At the r2SCAN level, Na4OsN2S (P4/mmm) shows a formation energy per atom of -0.5 eV per atom. At the optB88-vdW level, W2Mo2Se3Te5 (P3m1) (remark: doubtful: it includes the strain energy of another functional's geometry) shows a formation energy per atom of -0.2 eV per atom. At the MACE-MPA-0 (machine-learned potential) level, Co2HfGa2 (I4/mmm) shows an elastic constant C44 of 56.78 GPa and a Hill-averaged Poisson ratio of 0.382. According to PET-OMat-S (machine-learned potential), ordered AlAs0.5Sb0.5 (P-4m2) has a lowest optical phonon frequency at Γ (imaginary shown as negative) of 77.60 cm^-1. According to rigid-ion Morse (force field), SnGeO4 (Cmmm) (+1.5% uniaxial strain along [100]) has a lowest optical phonon frequency at Γ (imaginary shown as negative) of 175.3 cm^-1. At the HSE06@PBE level, CdHgMg2Se4 (Pmm2) (+1.5% shear strain between [010] and [100]) shows a calculated band gap Eg of 1.7 eV. At the PBE level, Ge5Sn (I-4m2) shows a V/N of 26 Å³/atom. According to HSE06, hexagonal GaInO3 has a calculated lowest direct band-gap energy E_dir of 3.462 eV. When GaInO3 (β-Ga2O3 type, C2/m) is measured, the band gap is 3.3 eV (approximate). According to PW91, Ga4NPAs2 (P-42m) (Imm2 order with 100% unlike pairs) has a calculated band gap Eg of 0.0 eV. According to vdW-DF-cx, ZnGeN2 (P-6m2) has a V/N of 13 Å³/atom. Experiment gives ZnGeN2 (Pna21) a volume of 11.40 Å³/atom (diffraction). According to PBEsol, ordered Hf0.25Zr0.75O2 (P-4m2) (+1.5% biaxial strain in the (001) plane) has a calculated lowest direct band-gap energy E_dir of 3.883 eV. At the LDA level, YSc2Al3N6 (C2/m) (+1% biaxial strain in the (001) plane) shows a hole effective mass (harmonic mean over directions) of 0.467 m0.